Calculated properties

| Formula | Symmetry | Case | Method | Remark | Volume [Å³ per atom] | measured |
|---|---|---|---|---|---|---|
| Zn$_2$Ca$_3$As$_4$ | No. 12 | - | r2SCAN | - | 22 | - |
| TiCuAg3Al | Amm2 | - | r2SCAN | - | 16 | - |
| CoSr$_2$B$_2$O$_6$ | No. 12 | - | PET-OMat-S (machine-learned potential) | - | 12 | - |
| NiSr$_2$TeO$_6$ | No. 71 | spins parallel | r2SCAN | - | 12 | NiSr2TeO6 (C2/m): volume = 12.33 Å³/atom (diffraction) |
| Ni3Au2Zn3 | P-4m2 | -1.5% uniaxial strain along [001] | PBEsol | - | 13 | - |
| Pt$_2$La$_3$CaSi$_2$ | No. 2 | - | PBEsol | - | 25 | - |
| Ag$_3$Ta$_5$ | No. 12 | -0.8% biaxial strain in the (010) plane | PBEsol | - | 17 | - |
| Sn$_6$H$_{12}$N$_3$OP | No. 160 | - | r2SCAN+D3(BJ) | - | 16 | - |
| NaCl-type GaAs | - | - | PET-MAD-S 1.6 (machine-learned potential) | - | 19 | GaAs (F-43m): volume = 22.59 Å³/atom (diffraction) |
| Al$_2$Ta$_3$S$_6$ | No. 155 | - | PBEsol | - | 17 | - |
| AlGa$_6$P$_6$Sb | No. 160 | - | r2SCAN | - | 21 | - |
| B2 CuTi | No. 221 | - | PBEsol | - | 14 | CuTi (P4/mmm): volume = 14.08 Å³/atom (diffraction) |
| GaMnGe | No. 129 | spins alternating (110) planes | r2SCAN | - | 16 | - |
| BaZrSnO5 | C2/c | - | r2SCAN | - | 16 | - |
| GeHfO3 | Pm-3m | - | PBEsol | - | 13 | - |
| pyrochlore V$_2$Lu$_2$O$_7$ | - | - | SevenNet-0 (machine-learned potential) | - | 11 | - |
| Zr5PtFe4 | P4/mmm | spins ferromagnetic | PBEsol | - | 16 | - |
| ordered Sr$_{0.5}$Ca$_{0.5}$Ti$_2$O$_5$ | No. 1 | - | HSE06 | - | 13 | - |
| MoV$_2$O$_8$ | No. 35 | - | PBEsol+U | - | 13 | volume = 13.18 Å³/atom (diffraction) |
| In$_2$Co | No. 70 | +0.75% uniaxial strain along [001] | PBEsol | - | 18 | unstrained In2Co (Fddd): volume = 18.46 Å³/atom (diffraction) |
| Mg$_3$BN$_3$ | No. 123 | - | r2SCAN | - | 11 | Mg3BN3 (P63/mmc): volume = 12.46 Å³/atom (diffraction) |
| ordered Mg$_{0.5}$Zn$_{0.5}$O | No. 12 | -1.5% biaxial strain in the (001) plane | PET-MAD-S 1.6 (machine-learned potential) | - | 9 | - |
| In2B2PSb3 | P-4m2 | - | r2SCAN | - | 24 | - |
| BaZn2O3 | Immm | - | SevenNet-l3i5 (machine-learned potential) | - | 14 | - |
| PbGe$_{11}$ | No. 21 | - | SevenNet-0 (machine-learned potential) | - | 26 | - |
| In$_3$Y$_9$O$_2$ | No. 164 | - | PBEsol | - | 23 | - |
| TaMoRuCo4Rh | Amm2 | +1.5% uniaxial strain along [100] | HSE06 | - | 12 | - |
| Sn2S3Se | P-1 | - | rev-vdW-DF2 | doubtful: it relaxed to a cell whose proportions differ from the given one's by over 8% | 24 | - |
| Hg$_2$CdS$_2$Se | No. 36 | at 3 GPa | GAM | - | 27 | - |
| BiIn$_3$Ag$_{12}$ | No. 229 | -3.6% uniaxial strain along [001] | r2SCAN | - | 19 | - |
| MnCdSi | No. 129 | - | HSE06 | not the ground state | 19 | - |
| SnPt$_6$W | No. 123 | - | MACE-MPA-0 (machine-learned potential) | - | 16 | - |